First-principles data

| Compound | Space group | Case | Method | Remark | Result | experimental value |
|---|---|---|---|---|---|---|
| B2 ScRu | Pm-3m | at 2 GPa | SevenNet-0 (machine-learned potential) | - | volume 16 Å³/atom | ScRu (Pm-3m) at ambient pressure: volume = 16.43 Å³/atom (diffraction) |
| LuCrO₃ | Pnma, no. 62 | - | PBE | not the ground state; without LO-TO splitting | top optical phonon 624 cm-1 | - |
| TiO₂-II | Pbcn, no. 60 | under biaxial strain of +2% in the (100) plane, other dimensions fixed | rigid-ion Morse (force field) | - | energy relative to the unstrained cell 13.17 meV/atom; mean in-plane stress, positive in tension 9.680 GPa | - |
| CoAgCu | Imm2 | - | SevenNet-0 (machine-learned potential) | - | energy of formation 0.3 eV/atom | - |
| SiVN₂F₂ | Pm, no. 6 | - | PBEsol | - | net moment 0.2 μB/atom | - |
| CoFe | Cmmm, no. 65 | -2% (001) biaxial strain | PBE | - | volume 11 Å³/atom | unstrained CoFe (Pm-3m): volume = 11.66 Å³/atom (diffraction) |
| ZrGe2SiO8 | C2/m | - | PBE | - | calculated band gap 2.5 eV | - |
| Fe₃Sn | Fm-3m, no. 225 | - | MACE-MPA-0 (machine-learned potential) | - | bulk modulus 161 GPa | - |
| ordered AlTe₀.₂₅Se₀.₂₅S₀.₅ | P3m1, no. 156 | P3m1-type order, 12% pairs of dissimilar atoms | PBE+D3(BJ) | - | density 3.240 g/cm³; mean distance to the nearest neighbour 2.438 Å; lattice constant a 3.724 Å; lattice constant c 32.31 Å | - |
| ordered Si₀.₅Sn₀.₅ | C2/c, no. 15 | -1% (001) biaxial strain | MACE-MPA-0 (machine-learned potential) | - | volume 27 Å³/atom | - |
| ordered HgS₀.₅Te₀.₅ | R-3m, no. 166 | pressure: 3 GPa | CHGNet 0.3.0 (machine-learned potential) | - | volume 24 Å³/atom | - |
| ordered Mg₀.₂₅Zn₀.₇₅O | Pmm2, no. 25 | uniaxial strain ε = +0.8% along [100] | PBE | - | volume 12 Å³/atom | - |
| TiVN₂ | P-6m2, no. 187 | pressure: 4 GPa | LDA | - | volume 8 Å³/atom | - |
| ordered AuCl₀.₅I₀.₅ | Amm2, no. 38 | - | PBE+D3(BJ) | - | volume 27 Å³/atom | - |
| Sn₂SbVO₆ | Pmm2, no. 25 | using the Sn₂SbNbO₆ cell parameters | r²SCAN | - | net moment 0.1 μB/atom | - |
| PtPdCo2Ge4 | Pm | - | PET-OMat-S (machine-learned potential) | - | volume 15 Å³/atom | - |
| Ta₃Co₂NiSi₃ | P3m1, no. 156 | - | PET-OMat-S (machine-learned potential) | without LO-TO splitting | top optical phonon 349 cm-1 | - |
| NiClI | - | sheet, +2.4% biaxial strain in its plane | LDA+U | doubtful | ionization energy 5.7 eV | - |
| cubic perovskite CsCdF₃ | Pm-3m, no. 221 | uniaxial strain ε = +2% along [110] | PET-MAD-S 1.6+D3(BJ) (machine-learned potential) | without LO-TO splitting | top optical phonon 399 cm-1 | - |
| PdP₂ | C2/c, no. 15 | +1% (001) biaxial strain | PET-OMat-S (machine-learned potential) | - | volume 17 Å³/atom | - |
| FeCoB₂ | I-4m2, no. 119 | under biaxial strain of -2.25% in the (001) plane, other dimensions fixed | PBE | - | mean distance to the nearest neighbour 1.933 Å; shortest distance from B to its first shell of neighbours 1.781 Å; longest distance from B to its first shell of neighbours 1.781 Å | - |
| ordered CoGe₀.₂₅Si₀.₇₅ | R3, no. 146 | -1.5% (0001) biaxial strain | PBEsol | - | energy relative to the unstrained cell 6.512 meV/atom; mean in-plane stress, positive in tension -6.472 GPa | - |
| AlCu | R-3m, no. 166 | - | PET-OMat-S (machine-learned potential) | - | volume 14 Å³/atom | AlCu (C2/m): volume = 14.03 Å³/atom (diffraction) |
| Au₂AlSn | P-6m2, no. 187 | uniaxial strain ε = -2.25% along [0001] | PBEsol | without LO-TO splitting | top optical phonon 202 cm-1 | - |